Crystal & Symmetry & Method & Volume [Å3/atom] & observed \\
\hline
cubic perovskite cesium lead chloride & - & HSE06 & 37.1 & volume 35.22 Å³/atom (diffraction) \\
barite (barium sulfate) & - & vdW-DF2 & 15.4 & volume 14.46 Å³/atom (diffraction) \\
B2 NiGa & Pm$\bar{3}$m & PBEsol & 11.9 & volume 12.02 Å³/atom (diffraction) \\
CsCl-type TmAu & Pm$\bar{3}$m & r2SCAN+D4 & 21.6 & volume 21.80 Å³/atom (diffraction) \\
nickel(II) oxide & Fm$\bar{3}$m & r2SCAN0 & 9.0 & volume 9.12 Å³/atom (diffraction) \\
NaYbP$_2$S$_6$ & P$\bar{1}$ & rVV10 & 22.6 & - \\
zircon-type yttrium arsenate & - & optB86b-vdW & 13.2 & volume 12.40 Å³/atom (diffraction) \\
GdScS3 & Pnma & HSE06 & 21.5 & volume 21.24 Å³/atom (diffraction) \\
FeB-type lanthanum monosilicide & - & HSEsol & 25.1 & volume 25.16 Å³/atom (diffraction) \\
potassium niobate & Pm$\bar{3}$m & r²SCAN & 12.8 & KNbO3 (P4mm): volume 12.98 Å³/atom (diffraction) \\
platinum diselenide & P$\bar{3}$m1 & revPBE+D3 & 19.1 & volume 20.18 Å³/atom (diffraction) \\
B2 IrAl & Pm$\bar{3}$m & optB88-vdW & 13.7 & - \\
pyrope (Mg$_3$Al$_2$Si$_3$O$_{12}$) & - & revPBE & 9.9 & volume 9.39 Å³/atom (300 K, diffraction) \\
CdI2-type titanium dichloride & - & MACE-MPA-0 (a learned potential that was trained on PBE), at its own relaxed structure and not DFT's & 22.2 & - \\
α-arsenic tritelluride & C2/m & AM05 & 28.4 & volume 28.47 Å³/atom (diffraction) \\
C15 LuFe$_2$ & - & PBEsol & 14.3 & - \\